LDA run on N3Sc2Y (space group P-3m1), (0001) biaxial strain, ε = +1% finished: electronic density of states near the Fermi level (within about 0.4 eV) = 0.042 states/eV per atom
HSE06+SOC run on RuSbTa (space group F-43m) finished: calculated electronic band gap = 1.23 eV
SevenNet-0 (machine-learned potential) run on MnP2V (space group P-3m1) (remark: doubtful: it relaxed to a cell whose proportions differ from the given one's by over 8%) finished: minimum optical phonon frequency ω_min at the Γ point (imaginary modes negative) = 136.6 cm^-1
PBEsol run on C5Nb2Ta2W (space group R-3m), (0001) biaxial strain, ε = -1% finished: mean atomic volume = 10.7 Å^3/atom
PBE run on Ca4Al2TaNbO12 (space group I4/mmm) (remark: without LO-TO splitting) finished: ω_max(Γ) = 985 cm^-1
PET-OMAD-S (machine-learned potential) run on InSc2AlN4 (space group P3m1) (remark: without LO-TO splitting) finished: ω_max(Γ) = 738 cm^-1
PBE run on ordered AlP0.5As0.5 (space group P-4m2), +3.6% shear deformation between [100] and [001] finished: minimum optical phonon frequency ω_min at the Γ point (imaginary modes negative) = 120.8 cm^-1, average high-frequency dielectric constant = 8.830, directionally averaged long-wavelength refractive index = 2.971
r2SCAN run on Al6GaP7 (space group R3m) finished: mean atomic volume = 20.5 Å^3/atom
rev-vdW-DF2 run on HfSe8VZr2 (space group P3m1) finished: net magnetic moment μ = 0.09 μB per atom
SevenNet-0+D3(BJ) (machine-learned potential) run on In2Ga6Se5S3 (space group P3m1) finished: Hill-averaged shear modulus G_H = 14.64 GPa, aggregate Young's modulus Y (VRH) = 37.90 GPa, elastic modulus C11 = 77.93 GPa, elastic modulus C12 = 29.79 GPa, elastic modulus C13 = 10.73 GPa, elastic modulus C33 = 40.41 GPa
Stillinger-Weber (force field) run on HgZnS2 (space group P3m1) finished: Hill-averaged shear modulus G_H = 28.09 GPa, aggregate Young's modulus Y (VRH) = 76.07 GPa, elastic modulus C11 = 130.3 GPa, elastic modulus C12 = 67.37 GPa, elastic modulus C13 = 63.93 GPa, elastic modulus C33 = 130.1 GPa
PET-OMat-S (machine-learned potential) run on HgS2SeZn2 (space group P3m1) finished: elastic modulus C44 = 22.00 GPa
r2SCAN run on CoHfNiSi2 (space group I-4m2), (001) biaxial strain, ε = -2.4% finished: electronic density of states near the Fermi level (within about 0.2 eV) = 0.639 states/eV per atom, half-trace of the in-plane stress tensor (compression negative) = -7.667 GPa
SevenNet-0 (machine-learned potential) run on PbFI (space group P4/nmm) (remark: doubtful: it relaxed to a cell whose proportions differ from the given one's by over 8%) finished: mean atomic volume = 31.0 Å^3/atom; vs measured: volume = 26.33 Å³/atom (293 K, diffraction)
rev-vdW-DF2 run on half-Heusler NiSbZn finished: electronic density of states near the Fermi level (within about 0.2 eV) = 0.367 states/eV per atom, mean magnitude of the group velocity on the Fermi surface = 8.650 10⁵ m/s
WC run on CaCdO2 (space group P4/mmm) finished: calculated electronic band gap = 0.00 eV; vs measured: Cd0.5Ca0.5O (alloy, Fm-3m): optical gap = 2.83 eV
HSE06 run on AsSbSe2Te, sheet finished: calculated direct band gap = 1.286 eV
PBE run on Pt3NiSi4 (space group Pm), -2% biaxial strain in the (001) plane finished: mean atomic volume = 14.3 Å^3/atom
PBE0 run on Sr3Ti2SnO9 (space group P4/mmm) finished: calculated electronic band gap = 4.09 eV
LDA run on HfO4Sn (space group P21/m), P21/m site ordering, fraction of unlike pairs = 60% finished: ΔE relative to the P21/m ordered structure (40% unlike pairs) = 10.27 meV atom⁻¹
HSE06@PBE run on LaO3Y (space group P3m1), -3.6% biaxial strain parallel to (0001), zero out-of-plane strain finished: calculated direct band gap = 6.324 eV
r2SCAN run on La2NP (space group R-3m) finished: mean atomic volume = 22.9 Å^3/atom
PBEsol run on MoN2Ti (space group P-3m1), using the HfMoN2 cell parameters finished: mean magnitude of the group velocity on the Fermi surface = 3.420 10⁵ m/s
PBEsol run on Al3GaIn2P6 (space group Cm), [010] axis strained uniaxially by +2% finished: lattice constant a = 20.42 Å, b = 4.038 Å, c = 6.814 Å, crystallographic density D_x = 3.538 g/cm3, mean nearest-neighbour (NN) spacing = 2.391 Å, shortest Ga nearest-neighbour distance = 2.337 Å
EAM (force field) run on Al3Cu (space group Pm-3m) finished: aggregate compressional wave velocity V_P = 6.383 km/s, polycrystalline transverse sound velocity = 3.219 km/s, elastic Debye temperature θ_D = 430.3 K
MS2 run on hexagonal BN, +5.4% shear deformation between [1-100] and [11-20] finished: calculated electronic band gap = 3.91 eV; vs measured: unstrained BN (h-BN, P63/mmc): band gap = 5.9 eV (approximate)
r2SCAN run on AlBrPRb (space group Cc) (remark: doubtful) finished: average electron effective mass = 0.32 m_0
r2SCAN run on MoO6V3 (space group R3), (0001) biaxial strain, ε = +1.6% (remark: doubtful) finished: out-of-plane strain ε_⊥ for the (0001) orientation = -1.656 %
vdW-DF-cx run on Al3In3N4P2 (space group P3m1), at 6 gigapascals finished: electronic density of states near the Fermi level (within about 0.4 eV) = 0.088 states/eV per atom
PBE run on Hf5N6Zr (space group P-6m2) finished: mean atomic volume = 11.8 Å^3/atom
GFN1-xTB (tight binding) run on zinc-blende AlP (space group F-43m), on the lattice of GaP finished: Hill-averaged shear modulus G_H = 35.66 GPa, aggregate Young's modulus Y (VRH) = 88.25 GPa, elastic modulus C11 = 89.34 GPa, elastic modulus C12 = 39.34 GPa, elastic modulus C44 = 45.25 GPa, Poisson's ratio (Voigt–Reuss–Hill average) = 0.237
PBEsol run on BeCd2HgS4 (space group Pmm2) (remark: doubtful) finished: hole effective mass m_h* harmonically averaged over directions = 0.347 m_0